Simulation summary

Formula & Symmetry & Case & Method & Remark & Theoretical band gap E_g [eV] & measured \\
\hline
Fe₂Pt & C2/m & - & DFT (LDA) & - & 0.00 & - \\
InGa₂TeSe₂ & P3m1 & - & evGW@r²SCAN & - & 1.24 & - \\
Sr10N4SeS3 & P1 & -2% biaxial strain in the (010) plane & rev-vdW-DF2 & - & 0.77 & - \\
WSSe & P-6m2 & -1% biaxial strain in the (0001) plane & GW (G0W0 from PBE) & - & 1.41 & WSSe (P3m1): optical gap 1.9 eV (film, 1 layer, 0 K, photoluminescence) \\
ScO₂ & P4₂/mnm & - & vdW-DF2 & - & 0.00 & - \\
Co₆PtGe₄ & P3m1 & - & MVS & - & 0.00 & - \\
TaMoAsP & Imm2 & uniaxial [100] strain of -0.75% & DFT-PBEsol & - & 0.00 & - \\
Ti₂CrPt₉ & P4/mmm & ε_biax = -2% in the (110) plane & PBEsol+DMFT & - & 0.00 & - \\
MnFe₅Ga₆ & Immm & - & DFT-PBEsol & not the ground state & 0.00 & - \\
TiSTe & Aem2 & - & DFT-r2SCAN & - & 0.00 & - \\
HfSn₃O₈ & Cmmm & ε_biax = -2.25% in the (100) plane & DFT-PBEsol & - & 2.17 & - \\
Zn₄TaNbO₉ & P3c1 & - & DFT-PBEsol & - & 2.75 & - \\
SnSi4Ge4C & Cm & - & DFT-HSE06 & - & 0.00 & - \\
In₃Bi₆SbAs₂ & C2/m & - & DFT-HSE06 & - & 0.00 & - \\
LuGaSn₂ & P4/nmm & - & DFT-HSE06 & - & 0.00 & - \\
CuMn₂InS₄ & I-42m & lattice parameters set to CuMn₂InSe₄ values & r²SCAN+rVV10 & - & 1.05 & - \\